Simulation summary

trigonal MnZnSe₂ (No. 156), (11-20) biaxial strain, ε = -0.8% by MACE-MPA-0 (machine-learned potential) => energy difference ΔE with respect to the unstrained lattice 0.704 meV atom⁻¹, avg. in-plane stress (+ = tension) -0.559 GPa
rhombohedral CSi₁₁ (No. 146) by DFT (LDA) => GH 69.92 GPa, Young's modulus (Voigt–Reuss–Hill average) 171.9 GPa, stiffness matrix element C11 209.8 GPa, stiffness matrix element C12 59.73 GPa, stiffness matrix element C13 41.02 GPa
tetragonal InLiO (No. 123), (110) biaxial strain, ε = +3% by rSCAN (remark: doubtful) => energy difference ΔE with respect to the unstrained lattice 9.594 meV atom⁻¹
monoclinic InGa₃O₆ (No. 8) by DFT-PBE => cell volume per atom 11.9 Å^3/atom
Cd2GeZnS4 (Amm2), at 6 GPa by PBE+D3(BJ) => density of states N(E) averaged over approximately EF ± 0.2 eV 0.114 states/eV per atom
monoclinic In₃Ga₃Sb₂As₄ (No. 6) by MACE-MPA-0 (machine-learned potential) => GH 21.79 GPa, Young's modulus (Voigt–Reuss–Hill average) 56.75 GPa
ZrTiSe4 (P2/m), -3% biaxial strain in the (100) plane by PBE+D3(BJ) => cell volume per atom 21.4 Å^3/atom; vs experiment: unstrained ZrTiSe4 (P2/m): volume = 23.13 Å³/atom (diffraction)
SnS, 2D form by PBE+SOC => electron affinity (EA) 3.20 eV
monoclinic W₄C₃Si₅ (No. 8) by DFT-PBE => density ρ 10.20 g/cm^3, avg. NN distance rNN 2.145 Å, lattice parameter a 7.901 Å, unit-cell edge length b 4.531 Å, c-axis length 8.327 Å, ∠(a, c) of the conventional cell 94.98 degrees
NiAs-type MoN (No. 194), (11-20) biaxial strain, ε = +2.25% by DFT-r2SCAN => lattice parameter a 2.891 Å, c-axis length 5.803 Å, density ρ 8.867 g/cm^3, avg. NN distance rNN 2.197 Å, d_min(N–first shell) 2.197 Å, longest center-to-vertex distance in the N coordination polyhedron 2.206 Å; vs experiment: unstrained MoN (hexagonal): density = 9.18 g/cm³ (theoretical density)
PtAu (P-6m2) by PW91 => incompressibility 192 GPa
pyrargyrite Ag3SbS3 (R3c), -1.2% biaxial strain in the (0001) plane by DFT (LDA) => energy difference ΔE with respect to the unstrained lattice 0.523 meV atom⁻¹, avg. in-plane stress (+ = tension) -0.346 GPa
fluorite-type CoSi2 (Fm-3m), +2.4% biaxial strain in the (001) plane, other dimensions held by CHGNet 0.3.0 (machine-learned potential) (remark: without LO-TO splitting) => highest Γ-point phonon frequency 200 cm-1
tetragonal BaMn₂Bi₂ (No. 139) by revTPSS => maximum atom-resolved spin moment 3.857 μ_B; vs experiment: ordered moment = 3.83 μB (ThCr2Si2-type, single crystal, for Mn, 4 K, single-crystal neutron diffraction)
orthorhombic TiNbGa₂ (No. 47) by DFT-PBEsol => density of states N(E) averaged over approximately EF ± 0.2 eV 0.516 states/eV per atom, mean Fermi speed 4.629 10⁵ m/s
monoclinic NaCrO₂ (No. 12) by DFT-r2SCAN => directional harmonic mean hole mass ⟨1/mh*⟩⁻¹ 2.449 m₀, maximum atom-resolved spin moment 2.815 μ_B